Computed values

## tetragonal SnGe4C in I-4m2, tetragonal
PET-OMAD-S (machine-learned potential) results
remark: doubtful: the cell is unstable against strain in DFT
bulk modulus: 79 GPa

## tetragonal intermetallic Ni4MnFe3 in I4/mmm, tetragonal
PET-OMat-S (machine-learned potential) results
bulk modulus: 132 GPa

## monoclinic intermetallic CoNi2CuPt in C2, monoclinic
PET-OMat-S (machine-learned potential) results
bulk modulus: 190 GPa

## orthorhombic intermetallic MnSnPb in Ima2, orthorhombic
MACE-MPA-0 (machine-learned potential) results
bulk modulus: 46 GPa

## Pd8Al in I4/mmm
DFT (PBEsol) results
bulk modulus: 200 GPa

## cubic perovskite lead metagermanate
vdW-DF results
bulk modulus: 122 GPa
measured: bulk modulus = 196 GPa (powder, Birch-Murnaghan fit to diamond-anvil-cell P-V data)

## monoclinic intermetallic Cu2Pd8Pt in C2/m, monoclinic
MACE-MPA-0 (machine-learned potential) results
bulk modulus: 156 GPa

## tetragonal intermetallic Zr8Au in I4/mmm, tetragonal
DFT (PBEsol) results
bulk modulus: 105 GPa

## LuS2 in C2/m
r2SCAN meta-GGA results
bulk modulus: 81 GPa

## hexagonal V4N2PAs in P-6m2, hexagonal
PET-OMat-S (machine-learned potential) results
bulk modulus: 199 GPa

## RbKZnSi in Amm2
DFT (PBEsol) results
bulk modulus: 18 GPa

## monoclinic Ga2Al6As6BiSb in Cm, monoclinic
PET-MAD-S 1.6 (machine-learned potential) results
bulk modulus: 61 GPa

## tetragonal intermetallic Ti5Co4Al in P4/mmm, tetragonal
r2SCAN meta-GGA results
remark: doubtful: it relaxed to a cell whose proportions differ from the given one's by over 8%
bulk modulus: 149 GPa

## Mg4NbSbAs6 in Cm
PET-MAD-S 1.6+D3(BJ) (machine-learned potential) results
bulk modulus: 52 GPa

## hexagonal intermetallic ZrCu2Sn in P63/mmc, hexagonal
MACE-MPA-0 (machine-learned potential) results
bulk modulus: 128 GPa

## orthorhombic strontium palladium arsenide (SrPdAs) in Cmcm, orthorhombic
SevenNet-0 (machine-learned potential) results
bulk modulus: 61 GPa